LDA predicts that NaBiS2 (R-3m, rhombohedral) ((0001)-plane biaxial strain: +0.8%) has a calculated E_g^dir of 1.408 eV. In experiments on NaBiS2 (alloy, Fm-3m), the band gap is 1.4 eV (nanostructure, optical absorption).

PBE+D3(BJ) predicts that In3GaSe2S2 (R3m) (+1% biaxial strain in the (0001) plane) has a (0001) out-of-plane strain of -0.703 %.

r2SCAN gives AuInSe2 (I4/mcm, tetragonal) (remark: doubtful) a density of states within about 0.2 eV of the Fermi energy of 0.117 states/eV per atom.

PBEsol gives Zr3Si3N8 (R3, rhombohedral) (+2.4% biaxial strain parallel to (0001), zero out-of-plane strain) a hole effective mass (harmonic mean over directions) of 2.315 m_e, an E_strained − E_unstrained of 12.65 meV atom⁻¹ and a mean in-plane stress (negative in compression) of 7.315 GPa.

MACE-MPA-0 (machine-learned potential) gives LaSc2BO6 (R32) a lowest ω_opt(Γ) (< 0 if imaginary) of -76.98 1/cm.

PBE predicts that CdSeO4 (Cmcm, orthorhombic) has a D_calc of 4.656 g/cm^3, an average distance from each atom to its closest neighbor of 1.767 angstrom, a unit-cell parameter a of 5.693 angstrom, a length of lattice vector b of 8.684 angstrom, a c-axis lattice parameter of 7.368 angstrom and a ⟨d⟩ from the Cd site to its 6 NNs of 2.338 angstrom.

r2SCAN gives LuMo2FeO8 (P1, triclinic) a largest single-site spin moment (m_max) of 3.660 μ_B.

PBEsol predicts that Mg5HgSTe2Se3 (Cm, monoclinic) (+2.4% biaxial strain parallel to (100), zero out-of-plane strain) has an average distance from each atom to its closest neighbor of 2.623 angstrom, a shortest S–X distance (X in the first shell) of 2.527 angstrom and a distance from sulfur to the furthest atom in its first coordination sphere of 2.566 angstrom.

r2SCAN predicts that ordered Cd0.5Zn0.5Te (P3m1, trigonal) (remark: doubtful: it includes the strain energy of another functional's geometry) has an E_form of -0.54 eV atom⁻¹.

PBEsol gives SiP2O7 (P6_3/m, hexagonal) (+3% biaxial strain parallel to (0001), zero out-of-plane strain) an average distance from each atom to its closest neighbor of 1.554 angstrom, a shortest O–X distance (X in the first shell) of 1.523 angstrom and a distance from oxygen to the furthest atom in its first coordination sphere of 1.577 angstrom.

PBEsol gives Pd2NiPtGe4 (Pm, monoclinic) ((001)-plane biaxial strain: -2.4%) a unit-cell parameter a of 5.474 angstrom, a length of lattice vector b of 3.499 angstrom, a c-axis lattice parameter of 6.258 angstrom, a D_calc of 10.49 g/cm^3, an average distance from each atom to its closest neighbor of 2.423 angstrom and a shortest Pt–X distance (X in the first shell) of 2.509 angstrom.

PBE+D3(BJ) predicts that La2Si3O9 (P63/m) has a volume of 14.5 Å³/atom.

PBEsol gives InB3N4 (P-43m) an electron effective mass m* of 0.90 m_e.

PET-OMat-S (machine-learned potential) gives Ba2BiNbO6 (P4/mmm, tetragonal) a volume of 16.4 Å³/atom.

PBE gives cubic diamond (C) ((001)-plane biaxial strain: -1.5%) a calculated E_g^dir of 5.551 eV. In the lab, unstrained C (diamond, Fd-3m) shows a smallest direct gap of 7.5 eV (approximate).

PBE gives Pt3PdZn4 (Pmm2, orthorhombic) a density of states within about 0.2 eV of the Fermi energy of 0.236 states/eV per atom.

PBE predicts that PFeO3 (P4mm, tetragonal) (at a pressure of 5 GPa) has a density of states within about 0.2 eV of the Fermi energy of 0.173 states/eV per atom, a degree of spin polarisation around E_F of -17.43 % and a largest single-site spin moment (m_max) of 3.807 μ_B.

optB88-vdW predicts that RuIrGeSi (P4mm, tetragonal) has a density of states within about 0.2 eV of the Fermi energy of 0.534 states/eV per atom and a Fermi-surface average of v_F of 4.451 10⁵ m/s.

MACE-MPA-0 (machine-learned potential) gives NaLiMn2O4 (P2/m, monoclinic) a lowest ω_opt(Γ) (< 0 if imaginary) of 88.45 1/cm.

PBE gives chromatite (CaCrO4) ((001)-plane biaxial strain: -1.5%) a (001) out-of-plane strain of 0.857 %.

PBEsol predicts that LiInO2 (I41/amd) (+3.6% biaxial strain in the (100) plane) has an ε_s of 35.9.

MACE-MPA-0 (machine-learned potential) predicts that Zn2GaSi (Fm-3m, cubic) has a volume of 16.8 Å³/atom.

PBE predicts that Ga3AlN4 (Cm) (+1% biaxial strain in the (001) plane) has a distance from nitrogen to the furthest atom in its first coordination sphere of 2.002 angstrom and a (001) out-of-plane strain of -0.805 %.

PBE predicts that wurtzite ZnO (uniaxial strain ε = -1% along [11-20]) has a lowest ω_opt(Γ) (< 0 if imaginary) of 92.23 1/cm.

PET-OMat-S (machine-learned potential) gives LaPtInSi2 (Pmm2, orthorhombic) (uniaxial strain ε = +1% along [100]) an E_strained − E_unstrained of 0.615 meV atom⁻¹ and a uniaxial stress (tension positive) of 0.932 GPa.

LDA predicts that Sc3AlIn2N6 (P31m, trigonal) (constrained to the Ga3AlIn2N6 lattice) has a calculated band-gap energy of 2.38 eV.

PBEsol predicts that CdZrO3 (R3c, rhombohedral) has an electron effective mass m* of 0.41 m_e.

LDA predicts that rutile SnO2 (uniaxial strain ε = +1.5% along [001]) (remark: without LO-TO splitting) has a top zone-centre optical mode of 743 1/cm. Experiment gives unstrained SnO2 (rutile, P42/mnm) a highest zone-centre phonon of 776 cm⁻¹ (single crystal, B2g, Raman).

PBE predicts that Nb5N6 (P6_3/mcm, hexagonal) ((10-10)-plane biaxial strain: -0.5%) has a c-axis lattice parameter of 10.35 angstrom, a D_calc of 7.457 g/cm^3, an average distance from each atom to its closest neighbor of 2.148 angstrom, a shortest N–X distance (X in the first shell) of 2.136 angstrom, a distance from nitrogen to the furthest atom in its first coordination sphere of 2.199 angstrom and a (10-10) out-of-plane strain of 0.336 %. When unstrained Nb5N6 (P63/mcm) is measured, a = 5.193, c = 10.38 Å (diffraction).

WC predicts that SnWO5 (Pm) (at 20 GPa) has a volume of 11.9 Å³/atom.

PET-MAD-S 1.6 (machine-learned potential) gives HfTi2NbN4 (P4mm, tetragonal) ((100)-plane biaxial strain: +1.5%) a volume of 10.7 Å³/atom.

PBE gives Zr3GeO8 (I-42m, tetragonal) (uniaxial strain ε = -0.5% along [100]) a calculated E_g^dir of 4.174 eV.